Computed values

[r²SCAN+D4] CH4N2S [P2_1/c], at 2 GPa: average volume per atom = 10.4 Å3/atom; vs experiment: CH4N2S (P21/c) at ambient pressure: volume = 11.88 Å³/atom (diffraction)